Calculated properties

[GGA-PBEsol] lanthanum tin chloride (La5Sn3Cl) (No. 193): cell volume per atom = 30 Å3/atom [measured: volume 30.57 Å³/atom (diffraction)]
[r²SCAN] Nb6SiC2N3 (Amm2): average bond length from Si to its 6 closest atoms = 2.469 Å